DFT results

Within r2SCAN's bands fitted to HSE06's (with spin-orbit coupling), Mg3BN3 (P4/mmm) is found to have a band gap of the bands used, in HSE06 with spin-orbit coupling of 1.26 eV.

Cs4Li2WNiAs4 (I222) was studied in r2SCAN+rVV10, where its density equals 5.51 g/cm³, its energy above competing phases equals 54 meV/atom and its cohesive energy equals 3.20 eV/atom.

intermetallic ErGa3 (Pm-3m) was studied in r2SCAN meta-GGA (remark: 4f moments left out), where its net moment equals 0.00 μB/atom.

Within HSE06 hybrid DFT, Ga2GeS (I-42d) is found to have a calculated least direct gap of 1.47 eV, a density of 4.55 g/cm³ and an energy above competing phases of 20 meV/atom.

CdIn2GeN4 (Pmn2_1) (temperature: 300) was studied in r2SCAN meta-GGA, where its lattice thermal conductivity in its best direction at 300 K by the Boltzmann equation in r2SCAN equals 30.60 W/(m K), its mean lattice thermal conductivity with one isotope of each element at 300 K by the Boltzmann equation in r2SCAN equals 30.33 W/(m K), its share of the heat-carrying phonons' scattering that is by four-phonon collisions at 300 K by the Boltzmann equation in r2SCAN equals 4.9 %, its free path beyond which half of the heat is carried at 300 K by the Boltzmann equation in r2SCAN equals 292.1 nm, its lattice thermal conductivity along a at 300 K by the Boltzmann equation in r2SCAN equals 30.60 W/(m K) and its lattice thermal conductivity along b at 300 K by the Boltzmann equation in r2SCAN equals 26.36 W/(m K).

Within r2SCAN meta-GGA, yttrium titanium ruthenium oxide (YTiRuO6) (P312) is found to have a bulk modulus of 168 GPa.

Within r2SCAN meta-GGA, scandium bismuth nitride (Sc3BiN) (Pm-3m) is found to have a bulk modulus of 108 GPa.

In experiments on GeO2 (P42/mnm), the thermal conductivity is 52.9 W/(m K) (film, 1100 nm, along c, 300 K, time-domain thermoreflectance). Within Boltzmann equation in PET-MAD, on a structure that the potential relaxed and DFT didn't, GeO2 (C2/m) (temperature: 300) is found to have a mean lattice thermal conductivity at 300 K by the Boltzmann equation in a learned potential of 27.63 W/(m K), a lattice thermal conductivity in its best direction at 300 K by the Boltzmann equation in a learned potential of 41.18 W/(m K), a lattice thermal conductivity in its worst direction at 300 K by the Boltzmann equation in a learned potential of 17.29 W/(m K), a ratio of the best direction's lattice thermal conductivity to the worst's at 300 K by the Boltzmann equation in a learned potential of 2.38, a mean lattice thermal conductivity with one isotope of each element at 300 K by the Boltzmann equation in a learned potential of 28.91 W/(m K) and a mean width of the phonons, as a share of their frequency, at 300 K by the Boltzmann equation in a learned potential of 0.91 %.